[DFT (PBEsol)] TaNbIr [Fmmm]: volume = 17.1 Å^3/atom
[HSE06 hybrid DFT] Ba3OP2Zn [P4/mmm]: volume = 31.3 Å^3/atom
[rVV10] CY3 [R-3m]: calculated VBM–CBM gap = 0.00 eV
[MACE-MPA-0 (machine-learned potential)] ScAsO3 [R3m]: volume = 15.2 Å^3/atom
[OFR2] Co3Mo [P-6m2]: DOS near E_F (about ±0.2 eV) = 1.010 states/eV per atom, mean Fermi velocity ⟨v_F⟩ = 3.181 10⁵ m/s, spin polarization ratio near the Fermi energy = -38.82 %, max. atomic spin moment m_s = 1.684 Bohr magnetons
[HSE06 hybrid DFT] cubic strontium titanate: calculated smallest direct gap = 3.626 eV; vs experimental value: smallest direct gap 3.77 eV (cubic perovskite, single crystal, 300 K, spectroscopic ellipsometry)
[HSE06 hybrid DFT] MoNb6Pd [Cmmm], at 12 GPa: DOS near E_F (about ±0.2 eV) = 0.526 states/eV per atom
[r2SCAN meta-GGA] Mo4Nb2W [Fmm2]: calculated VBM–CBM gap = 0.00 eV
[MACE-MPA-0 (machine-learned potential)] AlC2TiV2 [P63/mmc]: minimum optical phonon frequency ω_min at the Γ point (imaginary modes negative) = 82.81 1/cm
[optB86b-vdW] C2H6Cd [P21/c] (remark: doubtful): directionally averaged hole effective mass (harmonic mean) = 1.722 m0
[HSE06 hybrid DFT] BaLa5Te8 [I-4]: volume = 33.2 Å^3/atom
[DFT-LDA] Co2FeGa [P4/mmm]: Poisson's ratio (Voigt–Reuss–Hill average) = 0.339, polycrystalline longitudinal elastic wave velocity v_l = 6.015 km/s, transverse sound velocity v_t of the polycrystalline aggregate = 2.969 km/s, Debye temperature Θ_D from the average sound velocity = 448.5 K
[MACE-MPA-0 (machine-learned potential)] Al3AsS3 [Cm]: polycrystalline shear modulus in the Voigt-Reuss-Hill approximation = 21.76 GPa, Hill Young's modulus E_H = 56.04 GPa, Poisson's ratio (Voigt–Reuss–Hill average) = 0.288, polycrystalline longitudinal elastic wave velocity v_l = 5.265 km/s, transverse sound velocity v_t of the polycrystalline aggregate = 2.874 km/s, Debye temperature Θ_D from the average sound velocity = 337.1 K
[PET-OMAD-S (machine-learned potential)] rock-salt calcium oxide [Fm-3m], +1.2% uniaxial deformation along [110]: volume = 13.6 Å^3/atom; vs experimental value: unstrained CaO (Fm-3m): volume 13.95 Å³/atom (298 K, diffraction)
[vdW-DF3-opt1] AlFeGe [P42/mmc]: volume = 14.4 Å^3/atom
[r2SCAN meta-GGA] AuCr2Ni [P4/mmm], +2.4% uniaxial deformation along [110]: DOS near E_F (about ±0.4 eV) = 1.155 states/eV per atom, max. atomic spin moment m_s = 3.458 Bohr magnetons, E_strained − E_unstrained = 3.082 meV/atom, uniaxial stress (tension positive) = 3.249 GPa